First-principles data

Crystal	Space group	Case	Functional	Remark	Result	lab value
HgZn3S4	P3m1	(11-20) surface, 3.9 Å film	HSE06@PBE	-	E_vac − E_VBM 6.94 eV	-
Hf2S	P63/mmc	neutral Hf vacancy, 24-atom cell, S-rich	PET-OMat-S (machine-learned potential)	-	ΔEf 1.17 eV	-
orthorhombic GeSiO4	Cmmm, no. 65	(100) facet, 9.2 Å film	r2SCAN+D3(BJ)-ATM	-	surface energy γ 1.64 J/m2	-
orthorhombic ScPb2TaO6	Amm2, no. 38	Bi atom occupying a Pb lattice site (Bi_Pb), 1 in 6	LDA	doubtful: it includes the strain energy of another functional's geometry	ΔE_sub 1.50 eV	-
CdZnSe2	P3m1	-	PET-OMat-S (machine-learned potential)	-	V/N 26.7 Å3/atom	-
Ge3Si	P63mc	(10-10) surface, 13.6 Å film, hydrogen-capped	WC	-	E_vac − E_VBM 4.28 eV	-
monoclinic Ga5P2As3	Cm, no. 8	-	PBEsol	-	computed largest gap near EF 0.839 eV; computed occupied-unoccupied gap 0.839 eV	GaAs0.6P0.4 (alloy, F-43m): band gap = 1.91 eV (300 K)
monoclinic WMo7N8	P2/m, no. 10	O atom occupying a N lattice site (O_N) (site 4 of 4), 12.5% O	r²SCAN	-	D(E) averaged from about 0.4 eV below to about 0.4 eV above EF 0.457 states/eV per atom	-
rhombohedral FeCo6	R-3m, no. 166	-	PBEsol	-	magnetic moment 1.71 μB/atom	-
cubic niobium stannide	-	-	SCAN	-	D(E) averaged from about 0.4 eV below to about 0.4 eV above EF 1.093 states/eV per atom	-
orthorhombic V2SeS	Pmmn, no. 59	(100) facet, 4.8 Å film	PBEsol	-	WF 4.26 eV	-
cubic Ga4As3P	P-43m, no. 215	neutral Ga self-interstitial (Ga_i), 32-atom cell	PBE	-	max. displacement of host atoms 0.195 Å	-
cubic MoCoSi	F-43m, no. 216	(110) facet, 3.9 Å film	PBE	-	avg. NN distance rNN 2.269 Å; slab thickness between the outermost nuclei 2.026 Å; minimum interatomic distance 2.230 Å	-
monoclinic Nb2Se3	P21/m, no. 11	(010) facet, 5.2 Å film	PBE	-	avg. NN distance rNN 2.534 Å; slab thickness between the outermost nuclei 4.394 Å; minimum interatomic distance 2.486 Å	-
CoNiAl2	P21	(001) surface, 4.6 Å film	PBEsol	-	WF 4.41 eV	-
rhombohedral Hf2Zr2WC5	R-3m, no. 166	N atom occupying a C lattice site (N_C) (next to 6 Zr), 6.67% N	PBEsol	-	length of lattice vector a 3.228 Å; c-axis lattice parameter 39.52 Å; change in cell volume per atom -0.457 %	-